compound & symmetry & case & functional & remark & result & measured \\
\hline
orthorhombic MgSc$_{2}$Ta & Cmmm & - & GGA-PBEsol & - & DOS within ~0.2 eV of E$_{F}$ 1.155 states/eV per atom; average band velocity magnitude at E$_{F}$ 2.488 10⁵ m/s; isotropically averaged Drude plasma energy 3.728 eV; directionally averaged resistivity–mean free path product 12.04 10⁻¹⁶ Ω m² & - \\
tetragonal SrCuF$_{4}$ & I4/mcm & - & HSE & - & volume 14.4 A^3/atom & volume 14.16 Å³/atom (diffraction) \\
tetragonal MgPtCu$_{2}$ & P4/mmm & - & GGA-PBEsol & - & bulk modulus B$_{0}$ 150 GPa & - \\
tetragonal Sr$_{5}$SSe$_{4}$ & I4/mmm & P = 2 GPa & r²SCAN & - & static relative permittivity 10.0 & - \\
tetragonal Ag$_{2}$Cu$_{2}$TiTe$_{4}$ & I$\bar{4}$2m & under biaxial strain of -1.5% in the (001) plane & HSE & - & lowest optical phonon frequency at Γ (imaginary shown as negative) 42.90 1/cm & - \\
MAX-phase niobium germanium carbide & - & - & HSE & - & lowest optical phonon frequency at Γ (imaginary shown as negative) 106.2 1/cm & - \\
tetragonal KTaN$_{2}$ & I$\bar{4}$2d & - & PET-MAD-S 1.6 (machine-learned potential) & - & volume 18.5 A^3/atom & - \\
monoclinic Cu$_{2}$GaS$_{3}$ & Cm & - & MS0 & - & DOS within ~0.4 eV of E$_{F}$ 0.502 states/eV per atom & - \\
rutile-type zirconium dioxide & P4$_{2}$/mnm & under biaxial strain of +2% in the (001) plane & PET-MAD-S 1.6 (machine-learned potential) & - & E$_{strained}$ − E$_{unstrained}$ 10.30 meV atom⁻¹; ⟨σ$_{∥}$⟩ (tension positive) 6.229 GPa & - \\
rhombohedral In$_{2}$GeS & R$\bar{3}$m & at the lattice parameters of In$_{2}$SiS & HSE & - & lowest optical phonon frequency at Γ (imaginary shown as negative) 88.81 1/cm & - \\
rhombohedral RbAuICl & R3m & - & WC & - & m$_{h}$* (harmonic average over directions) 1.620 m0 & - \\
hexagonal CoPd$_{5}$ & P$\bar{6}$2m & - & HSE & doubtful: the run may have ended in a false, metastable or unconverged electronic or spin state & DOS within ~0.2 eV of E$_{F}$ 0.498 states/eV per atom; spin polarization ratio near the Fermi energy -58.05 %; highest spin magnetic moment among all atomic sites 2.589 μ_B & - \\